Simulation summary

With SevenNet-l3i5 (machine-learned potential), we obtain for Ni2Te (P63/mmc) a ΔEf of 0.05 eV per atom. With r2SCAN, we obtain for LaYCN2O2 (P3m1) a theoretical min. direct gap of 4.317 eV. Calculations on Mg2TlAl2 (P2/m) with PBEsol yield a mean bond length between the Tl site and its 12 nearest neighbours of 3.174 Å. Calculations on CH8N4O4S (P-1) (at 2 GPa) with HSE06+D3(BJ) (remark: doubtful) yield a hole eff. mass (directional harmonic avg.) of 4.686 mₑ. Calculations on GaBPAs (R3m) (under biaxial strain of +2.4% in the (0001) plane) with BEEF-vdW yield a lowest zone-center optical phonon frequency (negative if imaginary) of 99.24 cm-1. Calculations on Na4SrTe2F2 (P4/mmm) with r2SCAN+D3(BJ) yield a conduction-band effective mass of 0.45 mₑ. Calculations on ZrMnTe4 (P-3m1) with PBEsol+DMFT yield a largest lasting magnetic moment of any d shell in the paramagnetic regime of 3.213 μ_B and a largest instantaneous d-shell moment m_inst of 3.423 μ_B. Calculations on TiSe2 (Pa-3) with r2SCAN+D3(BJ) yield a near-Fermi-level density of states (DOS, window half-width ≈ 0.4 eV) of 0.764 states/eV per atom, a Hill shear modulus of 39.67 GPa, a modulus of elasticity (Hill average) of 104.6 GPa, a ΔE vs. 1T structure of 312.1 meV/atom, a Hill-averaged Poisson ratio of 0.318 and a polycrystalline longitudinal elastic wave velocity vl of 5.189 km/s. With r2SCAN, we obtain for Ca2VO3 (Immm) (remark: doubtful) a conduction-band effective mass of 1.41 mₑ. Calculations on lead(II) titanate (P21/m) with PBEsol yield a V/N of 15.2 Å³ per atom. As measured, PbTiO3 (P4mm) has a volume of 12.67 Å³/atom (158 K, diffraction). Calculations on C7H3F2As (P21/m) with HSE12s yield a conduction-band effective mass of 2.89 mₑ. With r2SCAN+SOC, we obtain for Nb3W5 (Im-3m) (under biaxial strain of -2.4% in the (001) plane) a near-Fermi-level density of states (DOS, window half-width ≈ 0.2 eV) of 0.432 states/eV per atom.